Calculated properties

At the HSE06 level, Rb2PtF6 (rubidium hexafluoroplatinate(IV)) in P-3m1 shows a calculated energy gap of 4.77 eV.
According to LDA, a sheet of HfS2 has a VBM depth below vacuum of 6.40 eV.
According to rSCAN, SiPdGe in P4/nmm (remark: doubtful: it includes the strain energy of another functional's geometry) has a ΔEf of 0.02 eV atom⁻¹.
According to LDA, PbSe in Fm-3m (on the lattice of SnSe) has a G_Hill of 38.57 GPa, a Hill-averaged Young's modulus of 98.65 GPa, an elastic stiffness coefficient c11 of 194.0 GPa, an elastic stiffness coefficient c12 of 14.48 GPa, an elastic stiffness coefficient c44 of 20.12 GPa and a ν (Hill average) of 0.279. Experiment gives unstrained PbSe (Fm-3m) a Young's modulus of 64.3 GPa (polycrystal, resonant ultrasound spectroscopy), a C12 of 19.3 GPa (300 K) and a Poisson's ratio of 0.29 (300 K, from measured sound speeds, ultrasonic pulse-echo). Experiment gives unstrained PbSe (rock salt, Fm-3m) a shear modulus of 25.3 GPa (ultrasonic sound velocity), a C11 of 123.7 GPa (298 K) and a C44 of 15.9 GPa (298 K).
According to LDA, ordered Si0.125Ge0.875 in P-43m has a G_Hill of 57.19 GPa, a Hill-averaged Young's modulus of 137.3 GPa, an elastic stiffness coefficient c11 of 133.5 GPa, an elastic stiffness coefficient c12 of 47.65 GPa and an elastic stiffness coefficient c44 of 69.32 GPa.
At the AM05 level, 27R-SiC in R3m shows a conduction-band effective mass of 0.39 m_e. When SiC (α, P63mc) is measured, the electron mass is 0.6 m_e (averaged effective mass).
According to LDA, CGeNbSn in Pmm2 has a density of states within about 0.2 eV of the Fermi energy of 0.610 states/eV per atom and a Fermi velocity averaged over the Fermi surface of 4.297 10⁵ m/s.
According to PBEsol, AsMg3P in Pmm2 (+3% (010) biaxial strain, out-of-plane dimension fixed) has a wavenumber of the lowest-lying optical phonon at the Brillouin zone centre (negative if imaginary) of 98.89 cm⁻¹.